At the GGA-PBE level, the (100) surface of InAg3 (I4/mmm) (8.4 Å film) shows a surface energy of 0.78 J/m².

According to HSE, the (10-10) surface of Mg2ZnO3 (P-3m1) (10.4 Å film) has an electron affinity of 3.72 eV.

At the PBE+D3(BJ) level, Cl_S (site 1 of 3) in Mo2S3Se (P3m1) (substituted fraction x = 1/12) shows a lattice constant a of 3.182 Å, a lattice constant c of 12.24 Å, a mean distance from the doped site to its 3 nearest neighbours of 2.517 Å and a change in volume per atom of 0.327 %.

At the MS2 level, a (11-20)-oriented surface of GaAlO3 (R-3) (9.8 Å thick) shows an ionization energy of 7.23 eV.

At the PBE+SOC level, the (0001) surface of hcp Ag (P63/mmc) (14.5 Å film) shows a work function of 4.35 eV. Measurements on Ag (phase not stated) find a work function of 4.5 eV (approximate value, before Cs deposition).

At the GGA-PBEsol level, a (110)-oriented surface of B1 calcium sulphide (10.0 Å thick) shows a mean distance to the nearest neighbour of 2.747 Å, a distance between the film's outermost nuclei of 7.964 Å and a shortest distance between two atoms of 2.697 Å.

At the GGA-PBE level, NbTa3Si4 (Pmm2) shows a lattice constant a of 3.247 Å, a lattice constant b of 7.992 Å, a lattice constant c of 4.963 Å, a density of 9.644 g/cm³, a mean distance to the nearest neighbour of 2.666 Å and a mean distance from Nb to its 12 nearest neighbours of 2.863 Å.

At the PET-OMat-S (machine-learned potential) level, a sheet of CoI2 (cobalt diiodide) (P-3m1) (layer count 1) (remark: doubtful: it includes the strain energy of another functional's geometry) shows a formation energy of -0.14 eV per atom.

At the GGA-PBE level, Mg2Zn4S5Se (P3m1) shows a lattice constant a of 3.933 Å and a lattice constant c of 19.41 Å.

According to GGA-PBEsol, a (11-20)-oriented surface of FePtNi (P3m1) (4.0 Å thick) has a magnetic moment of 1.36 μB per atom.

According to HSE06+D3(BJ), chalcopyrite CdGeAs2 (I-42d) has a calculated band gap of 0.45 eV. Measurements on it find a band gap of 0.53 eV.

At the vdW-DF2 level, β-GaS (P63/mmc) shows a calculated smallest direct gap of 0.734 eV. When it is measured, the smallest direct gap is 2.79 eV (powder, diffuse reflectance).

At the HSE level, a sheet of WMoS4 (C2/m) (1 layer) shows a calculated smallest direct gap of 2.385 eV. Experiment gives bulk WMoS4 (alloy, P63/mmc) a smallest direct gap of 1.92 eV (80 K, reflectance).

At the DFT-LDA level, the (110) surface of TiTaRu2 (P4/mmm) (6.5 Å film) (remark: doubtful: it includes the strain energy of another functional's geometry) shows a surface energy of 2.75 J/m².

According to GGA-PBEsol, Hf5CN4 (R-3m) has a lattice constant a of 3.197 Å and a lattice constant c of 39.01 Å.

According to MACE-MPA-0 (machine-learned potential), Hf5ZrN6 (C2/m) has a lowest optical phonon at the zone centre (negative if imaginary) of 84.43 cm⁻¹.

At the GGA-PBEsol level, Ta2Nb2P3N (C2) shows a formation energy of -0.92 eV per atom.

At the PBE+D3(BJ) level, a sheet of tetradymite-type Sb2SeTe2 (R-3m) (1 layer) shows an ionization energy of 4.88 eV.

At the optB88-vdW level, a sheet of 2H-tungsten telluride (P63/mmc) (layer count 1) shows an ionization energy of 4.75 eV.

At the DFT-LDA level, the (010) surface of SnGe3Se2Te2 (Cm) (8.2 Å film) shows an electron affinity of 4.21 eV.

At the PET-MAD-S 1.6 (machine-learned potential) level, Ba substituting for Y (site 1 of 2) in Y2Sc2AlN5 (R3m) (1 in 6) shows a substitution energy of 3.21 eV.

At the GGA-PBE level, Cu_i^{0} in K2NiF4-type Sr2MnO4 (simulation box of 28 atoms) shows a largest shift of a host atom of 0.247 Å.

According to GGA-PBE, Se_B in HfTiBN (R3m) (x_Se = 14.3%) has a lattice constant a of 3.253 Å, a lattice constant c of 15.95 Å, a mean distance from the doped site to its 6 nearest neighbours of 2.525 Å and a change in volume per atom of 4.020 %.

At the GGA-PBE level, Sn_As in Fe4AsP (P4mm) (substituted fraction x = 1/4) (remark: not the ground state) shows a lattice constant a of 3.590 Å, a lattice constant c of 5.828 Å, a mean distance from the doped site to its 9 nearest neighbours of 2.609 Å and a change in volume per atom of 2.563 %.

At the GGA-PBE level, a (11-20)-oriented surface of MgZnO2 (P3m1) (9.8 Å thick) shows an ionization energy of 5.47 eV.

According to PET-OMat-S (machine-learned potential), Pd3PtGeSi3 (Pm) has a bulk modulus of 143 GPa.

At the HSE06@PBE level, Te substituting for I in KNaI2 (R-3m) (1 in 14) shows a calculated widest gap near the Fermi level of 2.705 eV, a calculated gap between filled and empty levels of 1.144 eV, a net spin moment of the cell of 1 μB and a largest spin moment on one atom of 0.323 μB.

At the r2SCAN+rVV10 level, V_S^{0} (site 2 of 4) in 6R-tantalum(IV) sulfide (R3m) (tantalum-rich, 24 atoms/cell) shows a formation energy of 1.23 eV.

At the SevenNet-0 (machine-learned potential) level, HfCoIrSi2 (Cmme) shows a volume of 14.5 Å³ per atom.

At the GGA-PBE level, Mo_Hf in HfTi3 (P4/mmm) (substituted fraction x = 1/8) shows a substitution energy of 0.19 eV.

According to WC, a (11-20)-oriented surface of NbVN2 (P3m1) (4.7 Å thick) (remark: doubtful: it includes the strain energy of another functional's geometry) has a surface energy of 1.60 J/m².

According to PBEsol0, V_P^{0} in GaB3P4 (P-43m) (simulation box of 32 atoms) has a calculated widest gap near the Fermi level of 0.385 eV, a calculated gap between filled and empty levels of 0.000 eV, a net spin moment of the cell of 1 μB and a largest spin moment on one atom of 0.118 μB.